First-principles data

## tetragonal Ti<sub>2</sub>Fe in I4/mcm, tetragonal
PET-OMAD-S (machine-learned potential) results
B<sub>0</sub>: 138 GPa

## delafossite CuScO2 in R-3m
PET-OMAD-S (machine-learned potential) results
B<sub>0</sub>: 143 GPa

## rock-salt LiBr
PET-OMAD-S (machine-learned potential) results
B<sub>0</sub>: 30 GPa
experiment: bulk modulus 24.7 GPa

## tetragonal Mg<sub>2</sub>Ag<sub>2</sub>SbAs in P-4m2, tetragonal
DFT (PBEsol) results
B<sub>0</sub>: 71 GPa

## tetragonal TiSnC<sub>2</sub> in P-4m2, tetragonal
DFT (PBEsol) results
B<sub>0</sub>: 149 GPa

## trigonal TiMo<sub>2</sub> in P-3m1, trigonal
DFT (PBEsol) results
B<sub>0</sub>: 216 GPa

## gamma-CuBr, at 2 GPa
DFT (PBEsol) results
B<sub>0</sub>: 65 GPa
experiment: CuBr (F-43m): bulk modulus 36.6 GPa (powder, high-pressure neutron diffraction)

## 4H-ZnS, started as P63mc
DFT (PBEsol) results
B<sub>0</sub>: 79 GPa
experiment: ZnS (sphalerite, F-43m): bulk modulus 76.5 GPa

## orthorhombic TaWMo<sub>2</sub> in Cmm2, orthorhombic
DFT (PBEsol) results
B<sub>0</sub>: 273 GPa

## rhombohedral KLaS<sub>2</sub> in R-3m, rhombohedral
DFT (PBEsol) results
B<sub>0</sub>: 41 GPa

## wakefieldite (YVO<sub>4</sub>)
DFT (PBEsol) results
B<sub>0</sub>: 138 GPa
experiment: bulk modulus 130 GPa (powder, high-pressure X-ray diffraction in nitrogen)

## TiCuCoAl in P4mm
DFT (PBEsol) results
B<sub>0</sub>: 161 GPa

## orthorhombic HfNi<sub>2</sub>Si<sub>2</sub> in Fmmm, orthorhombic
DFT (PBEsol) results
B<sub>0</sub>: 192 GPa

## K2NaScF6 in Fm-3m, on the lattice of K2NaAlF6
CHGNet 0.3.0 (machine-learned potential) results
B<sub>0</sub>: 80 GPa

## tetragonal Ga<sub>2</sub>AlAs<sub>3</sub> in I-4m2, tetragonal
PET-OMAD-S (machine-learned potential) results
B<sub>0</sub>: 65 GPa

## trigonal BaSr<sub>2</sub>Hg<sub>3</sub> in P-3m1, trigonal
DFT (PBEsol) results
B<sub>0</sub>: 31 GPa

## tetragonal LiBeAs in P4/nmm, tetragonal
DFT (PBEsol) results
B<sub>0</sub>: 57 GPa

## cubic TaW<sub>7</sub> in Im-3m, cubic
DFT (PBEsol) results
B<sub>0</sub>: 310 GPa

## rhombohedral Ti<sub>3</sub>Ta<sub>3</sub>Al<sub>2</sub> in R32, rhombohedral
PET-OMat-S (machine-learned potential) results
B<sub>0</sub>: 139 GPa

## hexagonal BaAlSi in P-6m2, hexagonal, on the lattice of BaAlGe
PET-OMAD-S (machine-learned potential) results
B<sub>0</sub>: 42 GPa

## Cu3Au-type TiZn<sub>3</sub>
DFT (PBEsol) results
B<sub>0</sub>: 115 GPa

## α-MgH<sub>2</sub> in P4<sub>2</sub>/mnm, tetragonal, +2.25% shear strain between [001] and [100]
DFT (PBEsol) results
B<sub>0</sub>: 52 GPa
experiment: unstrained MgH2 (P42/mnm): bulk modulus 43 GPa (give or take 2, at room temperature)

## 2H-SiC in P6<sub>3</sub>mc, hexagonal, at 20 GPa
DFT (PBEsol) results
B<sub>0</sub>: 297 GPa
experiment: SiC (phase not stated) at ambient pressure: bulk modulus 226 GPa (ceramic, ultrasonic pulse-echo)

## tetragonal GaAl<sub>2</sub>N<sub>3</sub> in I-4m2, tetragonal
DFT (PBEsol) results
B<sub>0</sub>: 198 GPa

## Heusler ScPd<sub>2</sub>Sn
DFT-LDA results
B<sub>0</sub>: 155 GPa

## monoclinic HfO<sub>2</sub> in P2<sub>1</sub>/c, monoclinic
PET-OMAD-S (machine-learned potential) results
B<sub>0</sub>: 193 GPa
experiment: bulk modulus 195 GPa (X-ray diffraction under pressure)

## Cu3Au-type PtCu<sub>3</sub>, at 1.5 GPa
PET-OMAD-S (machine-learned potential) results
B<sub>0</sub>: 190 GPa

## layered LiRhO<sub>2</sub>
DFT (PBEsol) results
B<sub>0</sub>: 131 GPa

## trigonal PtCuAl<sub>2</sub> in P3m1, trigonal
r2SCAN meta-GGA results
B<sub>0</sub>: 139 GPa

## trigonal ZrNbN in P3m1, trigonal
MACE-MPA-0 (machine-learned potential) results
B<sub>0</sub>: 175 GPa

## trigonal SnSi<sub>3</sub> in P3m1, trigonal, -2% biaxial strain in the (0001) plane
DFT (PBEsol) results
B<sub>0</sub>: 84 GPa

## arsenopyrite (FeAsS)
PET-OMAD-S (machine-learned potential) results
B<sub>0</sub>: 149 GPa
experiment: bulk modulus 123 GPa (powder, synchrotron X-ray diffraction in a diamond anvil cell to 28.2 GPa)